Q: What does MACE-MPA-0 (machine-learned potential) give for Bi₃Zr₅As in P6₃/mcm?
A: The enthalpy of formation is -0.59 eV per atom.

Task: estimate the MACE-MPA-0 (machine-learned potential) result for Al₂LuLaO₆ in P3̄m1.
Answer: bulk modulus K 151 GPa

Task: estimate the PBEsol result for HfPbO₂S in P4/mmm (P = 7.5 GPa).
Answer: lattice parameter a 4.041 Å, unit cell dimension c 4.978 Å, volumetric mass density 9.187 g/cc, average nearest-neighbor distance ⟨dNN⟩ 2.282 Å, shortest center-to-vertex distance in the O coordination polyhedron 2.021 Å and longest center-to-vertex distance in the O coordination polyhedron 2.021 Å

Task: estimate the PW91 result for ordered Sc₀.₈In₀.₂N in R3̄m (under biaxial strain of -0.8% in the (0001) plane).
Answer: calculated VBM–CBM gap 0.42 eV

Task: estimate the r2SCAN result for Ni4GeSi3 in P21 (at 2 GPa).
Answer: cell volume per atom 12.1 Å3/atom

Q: What does PBEsol give for ordered ZnSe₀.₅Te₀.₅ in R3m?
A: The softest optical mode frequency at q = 0 (negative if unstable) is 45.26 cm⁻¹.

Task: estimate the PBE result for CoPt in R-3m.
Answer: net magnetization 1.04 μB per atom
In the lab, CoPt (L1_0, P4/mmm) shows a saturation moment per atom of 0.95 μB (sample only partially ordered, neutron diffraction).

Q: What does PBE give for β-quartz GeO₂?
A: The cell volume per atom is 16.8 Å3/atom.
Experimentally, GeO2 (P42/mnm) has a volume of 9.26 Å³/atom (diffraction).

Q: What does PBEsol give for Sc in Fm3̄m?
A: The cell volume per atom is 23.6 Å3/atom.
In the lab, Sc (Fm-3m) shows a volume of 23.41 Å³/atom (diffraction).

Task: estimate the GFN1-xTB (tight binding) result for NbSi₄C₅ in P3m1 (remark: doubtful: the cell is unstable against strain in DFT).
Answer: stiffness matrix element C44 64.78 GPa

Q: What does SevenNet-l3i5 (machine-learned potential) give for ordered Ge₀.₈₇₅Sn₀.₁₂₅ in P3m1?
A: The cell volume per atom is 25.1 Å3/atom.

Task: estimate the PBE result for NbV in Cmmm (remark: without LO-TO splitting).
Answer: maximum zone-center phonon frequency (no LO-TO splitting) 226 cm⁻¹